At the DFT (r2SCAN) level, perovskite barium uranate(IV) [No. 62] (remark: the magnetic order is undecided) shows a net magnetization of 0.40 μB/atom. At the r2SCAN+rVV10 level, monoclinic Y₆C₂N [No. 12] shows a net magnetization of 0.11 μB/atom. At the DFT (r2SCAN) level, tetragonal CoGa₃ [No. 136] shows a net magnetization of 0.00 μB/atom. According to r2SCAN+rVV10, CuC4N2H4Cl2 [C2/m] (remark: the magnetic order is undecided) has a net magnetization of 0.08 μB/atom. At the r2SCAN+rVV10 level, 2H-cadmium iodide shows a net magnetization of 0.00 μB/atom. According to DFT (r2SCAN), tetragonal Ti₂Bi [No. 139] has a net magnetization of 0.00 μB/atom. At the r2SCAN+rVV10 level, AcHgTl [P63mc] shows a net magnetization of 0.00 μB/atom. According to DFT (r2SCAN), rhombohedral LaTiN₂ [No. 166] has a net magnetization of 0.00 μB/atom. According to DFT (r2SCAN), double perovskite Ba₂CoWO₆ has a net magnetization of 0.00 μB/atom. In experiments on Ba2CoWO6 (Fm-3m), the saturation moment per atom is 0.21 μB (in a saturating field, 1.6 K, pulsed-field magnetization). At the r2SCAN+rVV10 level, hexagonal Dy₄Tl₅ [No. 193] (remark: 4f moments left out) shows a net magnetization of 0.00 μB/atom. According to DFT (r2SCAN), tetragonal CaLaN₄ [No. 123] has a net magnetization of 0.00 μB/atom. According to r2SCAN+rVV10, Mg2GaSbN4 [Pmn21] has a net magnetization of 0.00 μB/atom. At the rev-vdW-DF2 level, orthorhombic NbMo₅ [No. 65] shows a net magnetization of 0.00 μB/atom. According to DFT-PBEsol, NaMo6Se8 [R-3] has a net magnetization of 0.00 μB/atom. According to DFT (r2SCAN), tetragonal GdRuSb₂ [No. 129] has a net magnetization of 0.00 μB/atom. According to r2SCAN+rVV10, rhombohedral HgSn₂As₂ [No. 166] has a net magnetization of 0.00 μB/atom.